First-principles data

PdHf₅Sb₃ (space group P6₃/mcm, no. 193) by r²SCAN => volume 21 Å³ per atom
alpha-HgS(101̄0) slab by r2SCAN+rVV10 => ionization potential 6.0 eV [measured: HgS (phase not stated): ionisation energy 5.9 eV (photoelectric threshold)]
FeCo3Ni3 (space group R3), (10-11) surface by r²SCAN => surface energy 2.7 J/m²
Sr2SeBr2 (space group P-3m1) by HSE => calculated least direct gap 4.70 eV
CuSm₂CsSe₄ (space group Cmcm, no. 63) by r²SCAN => shear modulus 26 GPa, Young's modulus 67 GPa
SrBa₂TeO₆ (space group R3̄, no. 148), V_O× defect, in the oxygen-rich limit by r²SCAN => formation energy 4.0 eV
ThCeCN (space group R3m, no. 160) by r²SCAN => formation energy -1.0 eV per atom
Pa₃LiO₈ (space group Pm3̄m, no. 221) by r²SCAN => calculated least direct gap 3.02 eV
BeHg₃Se₄ (space group I4̄2m, no. 121), Cdᵢ defect by r2SCAN+rVV10 (remark: with one Hg atom pushed out of its site, may include the filling of a band, with the framework broken) => binding energy of one added Cd atom -1.00 eV
NiAs-type TiSb (space group P63/mmc) by r²SCAN => volume 22 Å³ per atom [measured: volume 22.91 Å³/atom (diffraction)]
ScSiSe3 (space group P-31m) by r²SCAN => net magnetic moment 0.0 μB per atom
K2Pb2Ge2O7 (space group P-3) by r²SCAN => formation energy -1.8 eV per atom
Pt₈Re(411) slab (space group I4/mmm, no. 139) by r²SCAN => work function 5.4 eV
FePt7N16 (space group R-3) by r²SCAN => formation energy 0.4 eV per atom
YGd₃O₆ (space group Ia3̄, no. 206) by r2SCAN+rVV10 => mean surface energy of the equilibrium shape 1.17 J/m², flatness of the equilibrium shape 1, elongation of the equilibrium shape 1, formation energy of a 5 nm particle -3.651 eV per atom
AlIn₃P₄ (space group P4̄3m, no. 215) by HSE => calculated least direct gap 2.02 eV, density 4.24 g/cm³, energy above competing phases 11 meV/atom [measured: AlIn3P4 (alloy, P63mc): band gap 2.05 eV (nanostructure, 300 K, cathodoluminescence)]